{"compound": "MgGa2O4", "space_group": "R3m", "method": "PBE+D3(BJ)", "remark": "doubtful: it includes the strain energy of another functional's geometry", "energy relative to the Imma structure [meV/atom]": 5.64}
{"compound": "rock-salt mercury sulfide", "method": "DFT-LDA", "density of states within about 0.2 eV of the Fermi level [states/eV per atom]": 0.451, "mean Fermi velocity [10⁵ m/s]": 6.239}
{"compound": "Ni2BiBr", "space_group": "R-3m", "system": "at 2 GPa", "method": "r2SCAN meta-GGA", "calculated band gap [eV]": 0.00}
{"compound": "cubic sodium fluoride", "space_group": "Fm-3m", "system": "at the lattice parameters of AgF", "method": "DFT (PBE)", "calculated smallest direct gap [eV]": 5.189, "experiment": "unstrained NaF (NaCl structure, Fm-3m): band gap = 11.6 eV"}
{"compound": "wurtzite InP", "space_group": "P63mc", "method": "PBE+rVV10L", "hole mass (harmonic mean over directions) [m_e]": 0.132, "experiment": "InP (P63mc): hole mass = 0.81 m_e (nanostructure, along c, magneto-photoluminescence up to 29 T)"}
{"compound": "BiAlSe3", "space_group": "R3c", "method": "PBE+D3(BJ)", "calculated band gap [eV]": 0.92}
{"compound": "cubic CuRu2P2I2", "space_group": "F-43m", "system": "-1% uniaxial deformation along [111]", "method": "DFT (PBE)", "calculated band gap [eV]": 0.00}
{"compound": "SC16 aluminum arsenide", "method": "DFT (PBE)", "shear modulus (Hill average) [GPa]": 42.40, "Young's modulus (Hill average) [GPa]": 104.6, "elastic constant C11 [GPa]": 119.6, "elastic constant C12 [GPa]": 38.55, "elastic constant C44 [GPa]": 43.72, "experiment": "AlAs (F-43m): shear modulus = 44 GPa, Young's modulus = 116 GPa"}
{"compound": "trigonal MgZn3O4", "space_group": "P3m1", "system": "+4.5% axial strain along [0001] at fixed cross-section", "method": "DFT (PBEsol)", "remark": "doubtful", "static dielectric constant": 9.7}
{"compound": "monoclinic Ge4SSe2Te", "space_group": "Pm", "system": "-2.25% uniaxial deformation along [010]", "method": "rev-vdW-DF2", "calculated smallest direct gap [eV]": 0.741}
{"compound": "trigonal PbRhPAs", "space_group": "P3m1", "method": "WC", "volume [Å³ per atom]": 23.3}
{"compound": "hexagonal TiSiC2", "space_group": "P63mc", "method": "PET-OMat-S (machine-learned potential)", "shear modulus (Hill average) [GPa]": 75.41, "Young's modulus (Hill average) [GPa]": 197.6, "elastic constant C11 [GPa]": 317.9, "elastic constant C12 [GPa]": 108.9, "elastic constant C13 [GPa]": 90.64, "elastic constant C33 [GPa]": 343.9}